Calculated properties

[PBE+D3(BJ)] Hf2SSe2Te (Cm): volume per atom = 25.1 Å^3/atom
[DFT-PBEsol] intermetallic In5Sn (R32, no. 155), neutral oxygen interstitial (O_i), under +2% of biaxial strain in the (0001) plane, 24-atom cell, Sn-rich (remark: doubtful): ΔE_f = -1.65 eV
[DFT-PBE] SnSiGe2 (R3m, no. 160), neutral antisite germanium on the silicon sublattice (GeSi) (site 2 of 2), 32-atom cell: electronic density of states near the Fermi level (within about 0.4 eV) = 0.081 states/eV per atom
[DFT-PBEsol] Ti4GeSi7 (C2, no. 5): cell length a = 4.791 Å, lattice parameter b = 8.206 Å, unit-cell parameter c = 8.537 Å, conventional unit-cell parameter β = 90.02 °
[DFT-r2SCAN] magnesium zinc fluoride MgZnF4 (I41md, no. 109): direction-averaged optical dielectric constant = 2.172, polarization-averaged long-wavelength refractive index = 1.474, birefringence Δn (n_e − n_o) = 0.021 [expt.: MgZnF4 (phase not stated): refractive index 1.41 (single crystal, at 589 nm, along c)]
[DFT-r2SCAN] boron phosphide (P63/mmc, no. 194), 2D form, 2 layers: calculated smallest direct gap = 0.603 eV [expt.: BP (F-43m): smallest direct gap 4.25 eV (film, photo- and electroreflectance)]
[DFT-HSE06] GeSb2Se4 (R3m, no. 160): calculated energy gap = 0.50 eV
[DFT (LDA)] SnPtSSe3 (P3m1, no. 156): electronic density of states near the Fermi level (within about 0.4 eV) = 0.211 states/eV per atom
[PET-OMat-S+D3(BJ) (machine-learned potential)] HfPt2SSe5 (Cm), sheet, 2 layers (remark: doubtful: the cells may differ in a second way, such as a distortion that only some of them made, so their differences needn't come from the stated change): cleavage energy E_cl = 0.49 J/m²
[DFT-r2SCAN] cobalt nickel sulfide CoNi2S4 (I41/amd, no. 141), neutral missing sulfur atom (VS), 28-atom cell (remark: doubtful: the average over energy may be far from the value at the Fermi level itself, and can even change the other way): electronic density of states near the Fermi level (within about 0.4 eV) = 0.501 states/eV per atom
[DFT-PBE] CoNiF4 (Cmmm), (010) surface, 6.7 Å film: mean nearest-neighbour distance = 1.998 Å, extent of the slab's atomic coordinates along the surface normal = 6.133 Å, shortest interatomic contact = 1.974 Å
[PBE+D3(BJ)] Bi4S3Se3 (C2/m, no. 12), 2D form, 1 layer: E_vac − E_VBM = 6.05 eV
[DFT-PBE] In4AsSb3 (P-4m2, no. 115), neutral missing antimony atom (VSb) (site 1 of 2), 32-atom cell, from the pure elements (remark: doubtful): ΔE_f = 1.92 eV
[DFT-PBE] Hf3ZrS8 (P-3m1), Y substituting for Hf (site 1 of 2), 1 in 9: calculated E_gap (HOMO-LUMO) = 0.000 eV
[DFT-HSE06] BiSbSeTe2 (P21/m), sheet, 1 layer: E_vac − E_VBM = 5.42 eV
[DFT-PBEsol] Heusler Ni2MnSn: magnetization M = 0.98 μB/atom [expt.: saturation moment per atom 1.012 μB (saturation magnetisation)]
[PW91] In2Al2P3As (Cm, no. 8): volume per atom = 24.6 Å^3/atom
[DFT-PBEsol] cadmoselite (cadmium selenide), (10-10) facet, 11.2 Å film: E_vac − E_VBM = 5.67 eV [expt.: CdSe (P63mc): ionisation energy 6.62 eV (photoemission)]
[DFT-PBEsol] TiAl (P-3m1), (10-10) surface, 7.7 Å film (remark: doubtful: it includes the strain energy of another functional's geometry): specific surface energy = 1.64 J/m²
[DFT (LDA)] L12 Fe3Ni(111), 6.0 Å film: electronic density of states near the Fermi level (within about 0.2 eV) = 1.497 states/eV per atom, electron spin polarization in an energy window around E_F = -30.75 %, maximum local spin moment = 2.452 μB
[DFT-HSE06] Sb2SSeTe (P21/m): calculated energy gap = 0.22 eV
[HSE06@PBE] 2H-tungsten telluride: calculated energy gap = 1.17 eV [expt.: WTe2 (1T'): band gap 0.06 eV (monolayer, film, epitaxial, approximate, spin-orbit gap, STS and ARPES)]
[PW91] hafnium monosilicide(10-10) (P63/mmc, no. 194), 12.8 Å film: specific surface energy = 1.39 J/m²
[DFT-PBEsol] intermetallic YAu4Ag (F-43m, no. 216), neutral antisite silver on the yttrium sublattice (AgY), 24-atom cell: average nearest-neighbor outward relaxation at the defect site = -0.032 Å, largest displacement of a host atom = 0.352 Å